First-principles data

- LiGd4CuO7 (space group C2/m): PBE+U volume per atom 13.9 Å^3/atom
- fluorite-type MgF2: DFT-r2SCAN volume per atom 9.9 Å^3/atom; vs measured: MgF2 (P42/mnm): volume = 10.73 Å³/atom (diffraction)